First-principles data

Calculations on HfRb$_2$F$_6$ [#164] with DFT-HSE06 yield a calculated band gap of 9.61 eV.
With DFT-r2SCAN, we obtain for the (0 1 0) surface plane of Cd$_2$MgSe$_3$ [#44] (19.2 Å thick) a calculated band gap of 1.94 eV.
Calculations on the (11$\bar{2}$0) surface plane of TlScGeCl$_6$ [#149] (13.4 Å thick) with DFT-HSE06 yield a calculated band gap of 4.45 eV.
With PBEsol+DMFT, we obtain for the (11$\bar{2}$0) surface plane of FePtO$_2$ [#166] (6.9 Å thick) a calculated band gap of 0.00 eV.
With DFT-HSE06, we obtain for Y$_2$CF$_2$ [#164] a calculated band gap of 1.96 eV.
Calculations on the (1 0 0) surface plane of Nb$_4$TaGe$_3$ [#140] (10.1 Å thick) with DFT-HSE06 yield a calculated band gap of 0.00 eV.
Calculations on Pt$_5$Zn$_3$V [#44] with AM05 yield a calculated band gap of 0.00 eV.
In experiments on bulk TaNO (P21/c), the band gap is 2.5 eV. With HSEsol+SOC, we obtain for the (1 0 0) surface plane of anatase-type TaNO (7.8 Å thick) a calculated band gap of 3.04 eV.
Calculations on Ir$_5$Ta$_4$ [#139] with rVV10 yield a calculated band gap of 0.00 eV.
Calculations on the (001) surface of Ca2AgN [Cmcm] (14.6 Å film) with HISS yield a calculated band gap of 0.00 eV.
With DFT-HSE06, we obtain for Mg2Pt3Pd8 [P-1] a calculated band gap of 0.00 eV.
With DFT (LDA), we obtain for hexagonal CoS a calculated band gap of 0.00 eV.
With vdW-DF-cx, we obtain for PtIrHf$_6$ [#200] a calculated band gap of 0.00 eV.
With DFT-PBEsol, we obtain for PdScMg$_2$ [#216] a calculated band gap of 0.00 eV.
In the lab, bulk Mg2SiO4 (forsterite, Pnma) shows an optical gap of 7.5 eV (single crystal, onset of absorption, possibly excitonic, band gap may be higher, optical transmission). Calculations on the (0 0 1) surface plane of Mg$_2$SiO$_4$ [#70] (13.5 Å thick) with HISS yield a calculated band gap of 6.06 eV.
Calculations on AuRb$_3$KBr$_2$Cl [#6] with MN12-SX yield a calculated band gap of 3.46 eV.
With DFT-HSE06, we obtain for the (11$\bar{2}$0) surface plane of In$_4$P$_3$As [#160] (4.2 Å thick) a calculated band gap of 2.40 eV.
Calculations on the (10$\bar{1}$0) surface plane of GaY$_6$Sb$_2$ [#189] (14.1 Å thick) with SG4 yield a calculated band gap of 0.00 eV.
Calculations on Sr3Bi2 [P-3m1] with r2SCANh yield a calculated band gap of 1.02 eV.
Calculations on Ru$_5$NbTa$_2$Ti$_2$ [#123] with HISS yield a calculated band gap of 0.00 eV.
Calculations on the (11$\bar{2}$0) surface plane of PbZr$_2$C MAX phase (5.1 Å thick) with DFT-HSE06 yield a calculated band gap of 0.00 eV.
Experiment gives Mo2SeS3 (alloy, P63/mmc) an optical gap of 1.79 eV (1 layer, photoluminescence). With r2SCAN+D3(BJ), we obtain for a two-dimensional (2D) nanosheet of Mo$_2$SeS$_3$ [#6] (2-layer-thick film) a calculated band gap of 1.10 eV.
With vdW-DF2, we obtain for CuMgBa$_4$Ge$_4$O$_{14}$ [#81] a calculated band gap of 0.81 eV.
Calculations on the (1 1 0) surface plane of MnSc$_2$Mg [#123] (6.7 Å thick) with DFT-HSE06 yield a calculated band gap of 0.00 eV.